CoLiF$_{4}$ [P2$_{1}$/c]
functional: MACE-MPA-0 (machine-learned potential)
remark: not the ground state
volume: 11.7 Å³ per atom
experiment: volume 10.61 Å³/atom (diffraction)

Ga$_{2}$PAs [Pmc2$_{1}$]
functional: PET-MAD-S 1.6+D3(BJ) (machine-learned potential)
volume: 21.2 Å³ per atom